## Co2InSn (P21), at 4 GPa
PW91 results
density of states within about 0.2 eV of the Fermi level: 0.698 states/eV per atom
spin polarisation near the Fermi level: -57.29 %
largest spin moment on one atom: 0.690 μB

## KTiHf2O6 (Fm-3m, cubic)
MACE-MPA-0 (machine-learned potential) results
lowest optical phonon at the zone centre (negative if imaginary): -325.9 cm⁻¹

## CaV2O6 (C2/m, monoclinic), external pressure of 1.5 GPa
PBE results
lowest optical phonon at the zone centre (negative if imaginary): 105.8 cm⁻¹
mean electronic relative permittivity: 4.029
long-wavelength refractive index (mean over directions): 2.007

## WO3 (Pm-3m, cubic)
AM05 results
volume: 13.8 Å³ per atom
experiment: WO3 (P21/c): volume = 13.22 Å³/atom (diffraction)

## A-type La2O3, -3% biaxial strain parallel to (0001)
HSE06@PBE results
calculated smallest direct gap: 5.809 eV
experiment: La2O3 (C-form, Ia-3): optical gap = 5.6 eV (film, onset of strong absorption, UV absorption edge)

## MoAl5 (P6322, hexagonal)
PBEsol results
volume: 15.1 Å³ per atom
experiment: volume = 15.43 Å³/atom (diffraction)

## Fe8Co7Ni (P4/mmm), -1% biaxial strain in the (001) plane
WC results
magnetic moment: 2.22 μB per atom

## AlInSb2 (P3m1, trigonal)
PBEsol results
formation energy: 0.07 eV per atom